We ran hybrid DFT (HSE06) on BaPt (space group P63/mmc) and found that its theoretical band gap is 0.00 eV. We ran DFT (PBEsol) on a (10-10)-oriented surface of trigonal CsVMo2O8 (space group P-3m1) (9.8 Å slab) and found that its theoretical band gap is 0.35 eV. When tetragonal Cd2GeSiP4 (space group I-4) is calculated with evGW0@r2SCAN, the theoretical band gap is 2.05 eV. In the lab, GaAl2N3 (alloy, P63mc) shows a band gap of 4.87 eV (film, optical transmittance and reflectance). We ran DFT (PBEsol) on a (0 1 0)-oriented surface of monoclinic GaAl2N3 (space group Cc) (4.7 Å slab) and found that its theoretical band gap is 1.52 eV. We ran hybrid DFT (HSE06) on a (11-20)-oriented surface of hexagonal ordered Ba0.5Ca0.5S (space group P63/mmc) (6.2 Å slab) and found that its theoretical band gap is 2.68 eV. When a (1 0 0)-oriented surface of tetragonal YTe2 (space group P4/nmm) (19.7 Å slab) is calculated with HSE12s, the theoretical band gap is 0.00 eV. When the (110) surface of Rh2NiSn (space group Fm-3m) (4.3 Å film) is calculated with DFT (PBEsol), the theoretical band gap is 0.00 eV. We ran hybrid DFT (HSE06) on rhombohedral Zr3NbC2N2 (space group R-3m) and found that its theoretical band gap is 0.00 eV. When hexagonal LaPt2Ni3 (space group P6/mmm) is calculated with PBEsol+DMFT, the theoretical band gap is 0.00 eV. When trigonal MgZnScAs2 (space group P3m1) is calculated with hybrid DFT (HSE06), the theoretical band gap is 0.00 eV. We ran SCAN+rVV10 on the (010) surface of Ca2MgPd2 (space group Immm) (11.7 Å film) and found that its theoretical band gap is 0.00 eV. In experiments on YC2 (I4/mmm), the band gap is 0 eV (a metal, no gap). When tetragonal yttrium dicarbide (space group I4/mmm) is calculated with MS0, the theoretical band gap is 0.00 eV. When rhombohedral ZrTi6Sn2Si2 (space group R3m) is calculated with OFR2, the theoretical band gap is 0.00 eV. When the (001) surface of MgLaSn (space group I4/mmm) (8.2 Å film) is calculated with DFT (r2SCAN), the theoretical band gap is 0.00 eV. We ran DFT (PBEsol) on a (1 1 0)-oriented surface of orthorhombic TiPdSi (space group Pnma) (9.7 Å slab) and found that its theoretical band gap is 0.00 eV. We ran hybrid DFT (HSE06) on Cs2K2Mg4SbAs3 (space group I4mm) and found that its theoretical band gap is 1.59 eV.